First-principles data

SnSi$_3$Ge$_4$ (Cm, monoclinic), (100) biaxial strain, ε = +0.75%
functional: r2SCAN
lattice constant a: 14.97 Å
lattice constant b: 4.030 Å
lattice constant c: 7.004 Å
density: 4.386 g/cm³
mean distance to the nearest neighbour: 2.439 Å
shortest distance from Ge to its first shell of neighbours: 2.410 Å

rubidium calcium hydride Rb$_2$CaH$_4$ (I4/mmm, tetragonal), (110) biaxial strain, ε = -2%
functional: r2SCAN
lattice constant a: 4.462 Å
lattice constant c: 14.48 Å
density: 2.478 g/cm³
mean distance to the nearest neighbour: 2.414 Å
shortest distance from Rb to its first shell of neighbours: 2.821 Å
longest distance from Rb to its first shell of neighbours: 3.206 Å
experiment: unstrained Rb2CaH4 (I4/mmm): a = 4.507, c = 14.863 Å (diffraction)

magnesium zinc selenide Mg$_3$ZnSe$_4$ (Pm$\bar{3}$m, cubic)
functional: PBE
lattice constant a: 5.474 Å
density: 4.597 g/cm³
mean distance to the nearest neighbour: 2.737 Å

Ti4Mo2CN (P-3m1), at 2 GPa
functional: PBE
lattice constant a: 2.927 Å
lattice constant c: 14.26 Å
density: 6.424 g/cm³
mean distance to the nearest neighbour: 2.282 Å
shortest distance from N to its first shell of neighbours: 2.075 Å
longest distance from N to its first shell of neighbours: 2.075 Å

Nb$_2$CN (P$\bar{3}$m1, trigonal)
functional: PBEsol
lattice constant a: 3.013 Å
lattice constant c: 5.428 Å
density: 8.241 g/cm³
mean distance to the nearest neighbour: 2.199 Å
shortest distance from N to its first shell of neighbours: 2.222 Å
longest distance from N to its first shell of neighbours: 2.222 Å

barium yttrium manganese oxide BaYMn$_2$O$_5$ (P4/mmm, tetragonal), +2.4% strain applied along the [001] axis
functional: PBEsol
remark: not the ground state
lattice constant a: 3.865 Å
lattice constant c: 7.561 Å
density: 6.119 g/cm³
mean distance to the nearest neighbour: 2.102 Å
shortest distance from Mn to its first shell of neighbours: 1.954 Å
longest distance from Mn to its first shell of neighbours: 2.058 Å

strontium aluminum hafnium oxide SrAl$_2$HfO$_6$ (Imm2, orthorhombic)
functional: PBE
lattice constant a: 5.379 Å
lattice constant b: 7.522 Å
lattice constant c: 5.257 Å
density: 6.497 g/cm³
mean distance to the nearest neighbour: 1.973 Å

Ba3TiO5 (I4/mcm), -0.5% biaxial strain in the (110) plane
functional: PBE
lattice constant a: 7.423 Å
lattice constant c: 11.92 Å
density: 5.460 g/cm³
mean distance to the nearest neighbour: 2.239 Å
shortest distance from O to its first shell of neighbours: 1.824 Å
longest distance from O to its first shell of neighbours: 2.980 Å

titanium niobium nitride Ti$_4$NbN$_5$ (C2/m, monoclinic), (100) biaxial strain, ε = +2.25%
functional: PBE
lattice constant a: 9.973 Å
lattice constant b: 3.094 Å
lattice constant c: 7.602 Å
density: 5.809 g/cm³
mean distance to the nearest neighbour: 2.127 Å
shortest distance from Nb to its first shell of neighbours: 2.177 Å

Ge2SSe (Pmn21)
functional: rev-vdW-DF2
lattice constant a: 3.786 Å
lattice constant b: 10.77 Å
lattice constant c: 4.353 Å
density: 4.796 g/cm³
mean distance to the nearest neighbour: 2.515 Å
shortest distance from Se to its first shell of neighbours: 2.583 Å

CaSrPI (Pmm2, orthorhombic), at 4.5 gigapascals
functional: PBEsol
lattice constant a: 4.381 Å
lattice constant b: 4.412 Å
lattice constant c: 7.367 Å
density: 3.331 g/cm³
mean distance to the nearest neighbour: 2.735 Å
shortest distance from I to its first shell of neighbours: 3.037 Å

iridium cobalt silicide IrCo$_3$Si$_4$ (R3, rhombohedral), +2% strain applied along the [0001] axis
functional: PBE
lattice constant a: 6.364 Å
lattice constant c: 8.020 Å
density: 8.524 g/cm³
mean distance to the nearest neighbour: 2.353 Å
shortest distance from Co to its first shell of neighbours: 2.341 Å
longest distance from Co to its first shell of neighbours: 2.859 Å